Simulation summary

| crystal | symmetry | system | theory | theoretical min. direct gap [eV] | measured |
|---|---|---|---|---|---|
| geikielite (MgTiO3) | R-3 | on the r2SCAN structure | HSE06 with spin-orbit coupling | 5.33 | band gap 3.7 eV (298 K) |
| Ba3Cr2O8 | R-3m | - | r²SCAN+U | 0.59 | - |
| black orthorhombic cesium lead iodide | - | structure relaxed with r2SCAN+rVV10 | HSE | 2.31 | - |
| TiS3 | P21/m | on the r2SCAN+rVV10 structure | G0W0@r²SCAN | 1.23 | band gap 1.3 eV |
| tetratitanium heptoxide | P-1, no. 2 | using the r2SCAN+U-optimized structure | r²SCAN0 | 2.32 | - |
| cubic perovskite barium stannate | - | at the r2SCAN geometry | G0W0@r²SCAN, plus r²SCAN's shift by spin-orbit coupling | 3.38 | smallest direct gap 3.57 eV (cubic perovskite, single crystal, 300 K, STEM-EELS) |
| K3Cu3Th2S7 (potassium copper thorium sulfide) | Cmcm, no. 63 | - | HSE06, corrected for spin-orbit coupling | 2.42 | optical gap 2.49 eV (at an unstated temperature, by optical spectroscopy) |
| rhombohedral cesium germanium chloride | R3m, no. 160 | structure relaxed with r2SCAN+rVV10 | QSGW | 4.04 | - |